- tetragonal LuIn2Si (P4/mmm): PET-MAD-S 1.6 (machine-learned potential) K0 67 GPa
- spinel ZnMn2O4, +2.4% strain along [001], no Poisson relaxation: PBEsol (remark: not the ground state) total magnetic moment per atom 1.14 μB/atom
- cubic BaLaNi2S6 (Fm-3m): PBEsol formation energy from the elements -1.02 eV/atom
- Li2TaNbO6 (R-3), -2.4% biaxial strain in the (0001) plane: PW91 calculated band-gap energy 2.82 eV
- tetragonal In2TiMoO6 (P4/mmm): PBE mass per unit volume 6.241 g/cc, average nearest-neighbour interatomic distance 2.114 Å, lattice parameter along the a axis 3.958 Å, lattice constant c 7.972 Å, mean distance d_avg of the 4 nearest atoms from the In site 2.697 Å
- hexagonal MoSeS (P-6m2): SevenNet-l3i5 (machine-learned potential) (remark: doubtful: it includes the strain energy of another functional's geometry) formation energy from the elements -0.75 eV/atom
- cubic Mn7PbO12 (Im-3): r2SCAN highest spin magnetic moment among all atomic sites 3.880 μB; vs measured: Mn7PbO12 (R-3): ordered moment 3.64 μB (for Mn, the largest of three sites' main Fourier components, at 1.5 K, by neutron diffraction, on a powder)
- monoclinic Sn2HfGeP4 (Cm): PBEsol electron band mass 0.65 m₀